| Formula | Symmetry | Case | lab value | Functional | Remark | Result |
|---|---|---|---|---|---|---|
| amorphous In$_2$O$_3$ (a-In$_2$O$_3$) | - | In atom (bonded to 5 O; 2.74 Å from the defect) at an O vacancy holding one H (charge +1; as H on metal; the missing O was bonded to 3 In; nearest metals In at 1.6 Å, In at 2.2 Å, In at 2.4 Å, In at 3.1 Å and In at 3.8 Å) | - | LAK on r2SCAN geometries | such values missed their lab check, which had only other elements; a learned potential made the glass; includes a lasting rearrangement of the glass | ¹¹⁵In quadrupolar coupling constant C_Q -140 MHz |
| RhIn3 | P42/mnm | - | a = 6.983, c = 7.111 Å (single crystal, single-crystal XRD) | DFT (r2SCAN) | - | a-axis lattice constant 7.027 Å; unit-cell edge length c 7.190 Å |
| Ga- and Ta-codoped o-HfO$_2$ (Pca2₁), Ga at 12.5% and Ta at 12.5% of the cation sublattice | - | stress-free, one quasi-random Hf24Ga4Ta4O64 cell, uniform polarization reversal with the polar and spacer layers swapping roles | - | r2SCAN+rVV10 | - | V/N$_{cation}$ at the transition state 34.03 Å³; computed E$_g$ (at the transition state) 4.3 eV |
| gas-phase reaction BMe2(CF3) → BMe2 + CF3 | - | - | - | a collision-limit estimate on PBE0-D3(BJ) | not checked against measurements | log10 of an upper bound on the high-pressure rate constant in s⁻¹ at 200 °C -27.4; log10 of an upper bound on the high-pressure rate constant in s⁻¹ at 300 °C -19.3; log10 of an upper bound on the high-pressure rate constant in s⁻¹ at 400 °C -13.6 |
| niobium silicide (NbSi$_2$) | P6$_2$22 | Si substituting for Nb in an off-center position | - | r2SCAN + dilute-defect thermodynamics | not checked against measurements | E$_f$,eff (low T, stoichiometric composition) 3.32 eV |
| CH3OH adsorbed on Mo(110) precovered with 6.2 Br per nm² | - | 1.12 nm² cell | - | optB88-vdW//rev-vdW-DF2 | the same calculation in rev-vdW-DF2 missed its lab check on clean surfaces | energy of adsorption (negative = exothermic) -0.90 eV; ΔΔE_ads vs. clean surface (positive = weaker binding) -0.03 eV |
| 4H-SiC(0001), with one OH on each top Si atom | - | reaction O-H* + Hf(NMe2)4 → O-Hf(NMe2)3* + HNMe2 (first ligand exchange), 0.98 nm² cell | - | ωB97M-V//r2SCAN+rVV10 | not checked against measurements; includes a rearrangement after desorption; on the hexagonally stacked one of this polytype's two terraces; other bonds change too | desorption energy of the gas-phase product -0.45 eV |
| In-Ga-Zn oxide (amorphous, 3:1:1 metal atomic ratio) | - | O atom (bonded to 2 In and 2 Zn at 1.99 to 2.19 Å), defect-free, quenched sample 4 | - | r2SCAN with semicore states | such values missed their lab check; a learned potential made the glass | ¹⁷O quadrupolar coupling constant C_Q 2.14 MHz |
| amorphous oxide of In and Zn in the atomic ratio 1:2 | - | In atom (bonded to 6 O; 2.37 Å from the defect) at an O vacancy (charge +2; the missing O was bonded to 4 In; nearest metals In at 2.4 Å, In at 2.4 Å, In at 2.5 Å, In at 2.7 Å and Zn at 3.0 Å) | - | DFT (r2SCAN) | not checked against measurements; a learned potential made the glass; the structure isn't a minimum in HSE06; without the cell's charged background, about 0.2 eV higher per unit of positive charge; with the core hole its sign may differ | In 1s binding energy shift without final-state effects, relative to the In average in the defect-free film 0.09 eV; defect-induced initial-state shift in the In 1s binding energy of the same atom -0.17 eV |
| zinc-doped Hf$_{0.5}$Zr$_{0.5}$O$_2$ in the polar Pca2_1 phase, Zn on 3.12% of cation sites with compensating V_O on 1.56% of O sites | - | stress-free, one quasi-random Zr16Hf15ZnO63 cell | - | r2SCAN+rVV10 | not checked against measurements | B$_H$ 211 GPa; VRH shear modulus 106 GPa |
| diamond cubic Si | Fd-3m | B on Si's site next to interstitial Co, charge 0, spin 1, about C3v symmetry, nucleus: Si with 4 Si at 2.35 to 2.37 Å, 4.63 Å from the atom with the most spin, mean of 3 alike | - | r2SCAN on HSE06 geometries | - | Voronoi spin population of the atom 0.012 electrons |
| bare Ir(111) | - | F atom (bonded to C; one of 6 alike) of intact adsorbed hexafluoroacetylacetone (enol), coverage 0.98 per nm² | - | PBEsol ΔSCF on r2SCAN+rVV10 geometries | its lab check passed, but had no case like this | F 1s BE (vs. E$_F$, one-point calibration to experiment) 686.87 eV |
| rutile SnO$_2$ | P4$_2$/mnm | Fe substitutional on Sn (Fe$_\text{Sn}$), charge -1, spin 5/2, about D2h symmetry, nucleus: Sn with 6 O at 2.04 to 2.09 Å, 3.16 Å from the atom with the most spin, mean of 2 alike | - | hybrid DFT (HSE06) | the isotropic part lacks core polarization | principal ¹¹⁹Sn hyperfine coupling constant of smallest magnitude -9.05 MHz; intermediate-magnitude principal component of the tin-119 hyperfine interaction -10.8 MHz; largest-magnitude principal value of the ¹¹⁹Sn hyperfine tensor -13.0 MHz |
| Ti substituted for Al at the (211) twin boundary of θ-phase CuAl$_2$ | - | substituting for Al 1.3 Å from the boundary plane, one solute atom per 0.74 nm² | - | DFT (r2SCAN) | not checked against measurements | impurity segregation energy with respect to a substitutional lattice site in bulk CuAl$_2$ (negative if bound) -0.16 eV |
| the gas-phase silylation HfCl4 + Si2H6 → Hf(SiH3)Cl3 + SiH3Cl | - | - | - | ωB97X-D3(BJ) | - | Hf-Si distance (new bond, first product) 2.69 Å; Hf-Si Mayer BO (bond formed, product 1) 0.97; Hirshfeld charge q(Hf) in the first product 0.60 e; distance between the newly bonded Si and Cl atoms in the second product 2.05 Å; Mayer bond index for the Si-Cl bond formed in the second product 1.13; Hirshfeld partial charge q(Si) in the second product 0.34 e |
| Ni2TaGa | Fm-3m | r2SCAN structure | - | r2SCAN + SOC | the lattice has imaginary phonons at 295 K in one or more functionals | areal ballistic conductance for transport normal to the (001) plane 0.586 ×10¹⁵ S/m²; areal ballistic conductance for transport normal to the (110) plane 0.609 ×10¹⁵ S/m²; areal ballistic conductance for transport normal to the (111) plane 0.636 ×10¹⁵ S/m² |